## Ag1 Co8 Cu1 Ru6 (No. 1)
hybrid DFT (HSE06) results
calculated energy band gap: 0.0 eV

## As1 Co1 Ni1 (No. 216), (110) slab, 7.6 Å slab
HSE03 results
calculated energy band gap: 0.0 eV

## Co2 Ga4 Ir1 Ni1 (No. 166)
HSEsol results
calculated energy band gap: 0.0 eV

## BeZn2SeTe2 (P3m1), (11-20) surface, 8.2 Å film
HISS results
calculated energy band gap: 3.3 eV

## Al1 N2 Y1 (No. 33), (010) slab, 3.5 Å slab
optB88-vdW results
calculated energy band gap: 1.6 eV

## Cs2 Pt3 Te4 (No. 69), (110) slab, 12.1 Å slab
hybrid DFT (HSE06) results
calculated energy band gap: 0.0 eV

## Ca1 Lu1 O4 Y1 (No. 36)
vdW-DF-C09 results
calculated energy band gap: 2.9 eV

## Ga2 Li1 Sc2 (No. 127)
hybrid DFT (HSE06) results
calculated energy band gap: 0.0 eV

## Cr1 Mn1 V3 (No. 63), (001) slab, 8.1 Å slab
r²SCAN+rVV10 results
calculated energy band gap: 0.0 eV

## Ge1 S3 Sn1 (No. 14), sheet, N = 2 layers
optB86b-vdW results
calculated energy band gap: 1.6 eV
observed: bulk Ge1 S3 Sn1 (P21/c): band gap = 2.23 eV

## Au1 Sb5 Sn4 (No. 69)
vdW-DF2 results
calculated energy band gap: 0.0 eV

## Ga1 Ti1 Zn1 Zr1 (No. 119)
HISS+SOC results
calculated energy band gap: 0.0 eV

## Al4PAsSb2 (P3m1), (11-20) surface, 8.3 Å film
EV93 results
calculated energy band gap: 1.5 eV

## Br5 Ce2 (No. 11)
HISS results
remark: doubtful
calculated energy band gap: 0.8 eV

## SrPdZnGa2 (I-4m2), (100) surface, 6.6 Å film
hybrid DFT (HSE06) results
calculated energy band gap: 0.0 eV

## Ba1 S2 Sr2 Te1 (No. 9)
hybrid DFT (HSE06) results
calculated energy band gap: 2.7 eV

## Co4Pt5Ni (P4/mmm), (110) surface, 7.5 Å film
AM05 results
calculated energy band gap: 0.0 eV

## Hf2ZrNi4Si4 (Immm)
hybrid DFT (HSE06) results
calculated energy band gap: 0.0 eV

## C1 Ga1 V3 (No. 63), (110) slab, 5.7 Å slab
r²SCAN+SOC results
calculated energy band gap: 0.0 eV

## Mg1 S1 Se2 Zn2 (No. 44), (010) slab, 10.0 Å slab
HSE12 results
calculated energy band gap: 3.4 eV

## pyrite-type PbO2 (Pa-3), (001) surface, 8.1 Å film
hybrid DFT (HSE06) results
calculated energy band gap: 1.4 eV
observed: bulk PbO2 (β, P42/mnm): optical gap = 1.7 eV

## Y4SnTe4 (C2/m), (010) surface, 6.4 Å film
SCAN+rVV10 results
calculated energy band gap: 0.0 eV

## Cu2InAlTe4 (I-4), (100) surface, 12.2 Å film
hybrid DFT (HSE06) results
calculated energy band gap: 1.8 eV

## Cd1 Cl6 Ir1 Rb1 (No. 149)
TASK results
calculated energy band gap: 2.9 eV